Computed values

K2Hg(CN)4 (Fd-3m); vdW-DF2; C33 21.5 GPa; C44 1.6 GPa; C66 1.6 GPa
bismuthinite (Bi2S3) (Pnma); OFR2 (remark: without LO-TO splitting); highest optical phonon frequency at Γ 297 cm⁻¹
Cs3Sb2Br9 (P-3m1, No. 164); rev-vdW-DF2; volume per atom 37 A^3/atom; vs experiment: volume 37.80 Å³/atom (diffraction)
B11 TiAu (P4/nmm); r2SCAN-L; volume per atom 17 A^3/atom; vs experiment: TiAu (Pm-3m): volume 17.23 Å³/atom (diffraction)
B2 TiOs (Pm-3m, No. 221); r2SCAN0; volume per atom 14 A^3/atom; vs experiment: volume 14.61 Å³/atom (diffraction)
ZrPd (Cmcm); BEEF-vdW; ΔEf -0.6 eV per atom; vs experiment: ZrPd (Cm): formation enthalpy -122.6 kJ/mol, or -0.6353 eV/atom (high-temperature mixing calorimetry at 1400 K)
wurtzite InN (P63mc); HSEsol; volume per atom 15 A^3/atom; vs experiment: volume 15.39 Å³/atom (diffraction)
CdSiP2 (I-42d); r2SCAN+D4 (remark: the highest polar mode's); TO phonon wavenumber at the Brillouin zone centre 485 cm⁻¹
B4C (Cm, No. 8); HSE; theoretical band-gap energy 3.8 eV; vs experiment: B4C (icosahedral, R-3m): band gap 2.0 eV
beta-AgI; r2SCAN0; theoretical band-gap energy 3.5 eV; vs experiment: band gap 2.8 eV
pyrite-type RhSe2 (Pa-3); OFR2; volume per atom 18 A^3/atom; vs experiment: volume 17.84 Å³/atom (diffraction)
brown phase BaNd2CuO5; HSE06+D3 (remark: 4f moments left out); μ_spin(Cu) 0.68 μB
EuMg2Sb2 (P-3m1, No. 164); HSEsol; μ_spin(Eu) 6.96 μB
ZnTe (F-43m); PET-MAD, harmonic, on a structure that the potential relaxed and DFT didn't (remark: without LO-TO splitting); highest optical phonon frequency at Γ 180 cm⁻¹; vs experiment: highest zone-centre phonon 176.8 cm⁻¹ (inelastic neutron scattering at room temperature)
β-Ga2O3 (C2/m); revTPSS; K0 165 GPa; vs experiment: bulk modulus 182.6 GPa (single crystal, resonant ultrasound spectroscopy)
argyrodite (Ag8GeS6); HSE; ΔEf -0.2 eV per atom; vs experiment: formation enthalpy -287.9 kJ/mol (powder, 298 K, EMF with Ag4RbI5 solid electrolyte)
half-Heusler LiCdP (F-43m, No. 216); MS2; length of lattice vector a 6.065 angstrom; vs experiment: a = 6.087 Å (MgAgAs type)
L21 Cu2MnAl; r²SCAN; length of lattice vector a 5.903 angstrom; vs experiment: a = 5.96 Å (bcc, 298 K)
EuIr2Si2 (I4/mmm, No. 139); HSEsol; μ_spin(Eu) 6.83 μB
CaF2 (Fm-3m, No. 225); r2SCAN0 (remark: without LO-TO splitting); highest optical phonon frequency at Γ 334 cm⁻¹; vs experiment: highest zone-centre phonon 320 cm⁻¹ (fluorite, Raman spectroscopy)
cubic BaZrO3 (Pm-3m, No. 221); revTPSS; C33 316 GPa; C44 86.0 GPa; C66 86.0 GPa
HoPO4 (I41/amd); B3LYP; ΔEf -3.3 eV per atom; vs experiment: formation enthalpy -1972 kJ/mol, or -3.406 eV/atom (powder, 298.15 K, oxide-melt solution calorimetry)
tetragonal TlInSe2 (I4/mcm, No. 140), on the r2SCAN+rVV10 structure; B3LYP; theoretical minimum direct energy gap 1.59 eV; vs experiment: smallest direct gap 1.36 eV (TlSe type, single crystal, forbidden direct transition fit, optical absorption)
TiOCl (Pmmn, No. 59); GGA-PBEsol; K0 23 GPa; vs experiment: bulk modulus 31 GPa (orthorhombic layered oxyhalide, ambient-pressure phase, 300 K, synchrotron x-ray powder diffraction)